Computed values

BKO₄Si (P6₃) was studied in HSE, where its computed electronic band gap equals 7.32 eV.
Within r²SCAN, BiPd (C2/m) is found to have a computed electronic band gap of 0.00 eV. In experiments on BiPd (orthorhombic, Cmc21), the band gap is 0 eV (a metal, no gap).
CrF₈KNi₂ (C2/m) was studied in r2SCAN+U+rVV10, where its computed electronic band gap equals 3.74 eV.
Within HSE, Pb3Ta4O13 (R3m) is found to have a computed electronic band gap of 4.06 eV.
Within DD-r2SCANH with spin-orbit coupling, K2Cd(N3)4 (I-4) is found to have a computed electronic band gap of 6.62 eV.
Within HSE, Cl₃KTi (P6₃/mmc) is found to have a computed electronic band gap of 2.45 eV.
F₄Pd (I4₁md) was studied in HSE, where its computed electronic band gap equals 2.98 eV.
Within HSE, BeF₄Sr (I4₁/amd) is found to have a computed electronic band gap of 9.86 eV.
Within HSE, Br₄HgTl₂ (P2₁) is found to have a computed electronic band gap of 3.06 eV.
Within r2SCAN0, nitratine (NNaO₃) (R-3c) is found to have a computed electronic band gap of 6.43 eV.
ordered BiI₀.₅Br₀.₅ (C2/m) was studied in HSE, where its computed electronic band gap equals 1.05 eV. In the lab, BiI0.5Br0.5 (alloy, C2/m) shows a band gap of 0.1 eV (77 K, laser ARPES on cleaved).
Within an optimally tuned hybrid with spin-orbit coupling, ordered CaSe₀.₂₅S₀.₇₅ (Cmmm) is found to have a computed electronic band gap of 3.98 eV.